DFT results

At the r²SCAN level, NiLi2CuO4 [P2/m] shows a total magnetic moment per atom of 0.37 μB per atom.
According to PBEsol+SOC, the Np-Rh-Al compound Np2Rh2Al [No. 127] has a total magnetic moment per atom of 1.11 μB per atom.
At the DFT-LDA level, AgMnI4 [C2] (remark: not the ground state) shows a total magnetic moment per atom of 0.00 μB per atom.
According to BLYP, PbCa2CuSi2O8 [No. 164] (remark: doubtful: the run may have ended in a false, metastable or unconverged electronic or spin state) has a total magnetic moment per atom of 0.00 μB per atom.
According to GGA-PBEsol, Fe7Pt [Pmmm] has a total magnetic moment per atom of 2.26 μB per atom.
According to r²SCAN, the Y-Zr-Mn compound YZr4Mn5 [No. 123] has a total magnetic moment per atom of 0.98 μB per atom.
At the r²SCAN level, the Ti-Mo-Pt-Ag compound TiMoPt4Ag2 [No. 115] shows a total magnetic moment per atom of 0.50 μB per atom.
At the DFT-LDA level, the titanium chromium sulfide TiCr2S6 [No. 12] (remark: doubtful: the run may have ended in a false, metastable or unconverged electronic or spin state) shows a total magnetic moment per atom of 0.00 μB per atom.
According to DFT-LDA, C6H18Cr2N12 [No. 148] (pressurized to 2 GPa) has a total magnetic moment per atom of 0.16 μB per atom.
According to HSE, Nb8Co [Fmmm] (at 4 GPa) has a total magnetic moment per atom of 0.06 μB per atom.
At the DFT-LDA level, FeIr4In3 [P4/mmm] shows a total magnetic moment per atom of 0.49 μB per atom.
At the GGA-PBEsol level, the barium titanium aluminum oxide BaTi2AlO6 [No. 8] ([001] axis strained uniaxially by -2%) shows a total magnetic moment per atom of 0.09 μB per atom.
According to r²SCAN, Ta3VMn4Co8 [Pm-3m] has a total magnetic moment per atom of 1.50 μB per atom.
According to DFT-LDA, the Np-Sn compound NpSn3 [No. 123] ((100) biaxial strain, ε∥ = +1.5%, ε⊥ = 0) has a total magnetic moment per atom of 0.00 μB per atom.
According to r²SCAN, MnTiCl6 [R-3] (+1.12% shear strain between [11-20] and [0001]) has a total magnetic moment per atom of 0.62 μB per atom.
According to r²SCAN, C10H8Cl2CuI2N2 [No. 2] has a total magnetic moment per atom of 0.04 μB per atom.
At the r²SCAN level, the manganese cobalt boride MnCoB2 [No. 26] (pressurized to 6 GPa) shows a total magnetic moment per atom of 0.56 μB per atom. Experiment gives Co0.5Mn0.5B (alloy, Pnma) at ambient pressure a saturation moment per atom of 0.4245 μB (VSM).
At the GGA-PBEsol level, the Mn-Nb-Rh compound MnNbRh2 [No. 123] shows a total magnetic moment per atom of 0.97 μB per atom.
At the r²SCAN+rVV10 level, Mn2NiO8 [P-3] (spins up-up-down) shows a total magnetic moment per atom of 0.06 μB per atom.
According to r²SCAN, Sr2CoZnO2Te2 [No. 156] has a total magnetic moment per atom of 0.37 μB per atom.
At the WC level, dhcp cobalt metal (magnetic ordering: ferromagnetic) shows a total magnetic moment per atom of 1.60 μB per atom. In experiments on Co (fcc, Fm-3m), the saturation moment per atom is 1.7 μB (bulk phase value).
At the GGA-PBEsol level, the gallium cobalt fluoride GaCoF6 [No. 148] (pressurized to 2.5 GPa) shows a total magnetic moment per atom of 0.50 μB per atom.
At the r²SCAN+SOC level, the cesium copper nickel chloride Cs2CuNiCl6 [No. 164] shows a total magnetic moment per atom of 0.30 μB per atom.
According to GGA-PBEsol, the gadolinium molybdenum oxide Gd2MoO2 [No. 139] (same cell size and shape as Gd2BiO2) has a total magnetic moment per atom of 3.55 μB per atom.
According to HSE, the Co-Ni-Fe compound CoNiFe6 [No. 65] has a total magnetic moment per atom of 2.50 μB per atom.
At the DFT-LDA level, RuCo5 [P-62m] shows a total magnetic moment per atom of 1.06 μB per atom.
According to GGA-PBEsol, the Np-Pd compound NpPd3 [No. 221] has a total magnetic moment per atom of 0.00 μB per atom.
According to LAK, VSn2O6 [P42/mnm] (on the lattice of MoSn2O6) has a total magnetic moment per atom of 0.11 μB per atom.
At the mBEEF level, Pb4Fe3O8Cl [P4/mmm] (at 6 GPa) shows a total magnetic moment per atom of 0.92 μB per atom.
According to PBEsol+U+SOC, the rubidium praseodymium selenide RbPrSe2 [No. 166] has a total magnetic moment per atom of 0.48 μB per atom.
According to MVS, CrOBrCl3 [No. 1] (same cell size and shape as MoOBrCl3) has a total magnetic moment per atom of 0.17 μB per atom.
At the MS-B86bl level, the lanthanum iron selenide LaFeSe3 [No. 62] shows a total magnetic moment per atom of 0.55 μB per atom.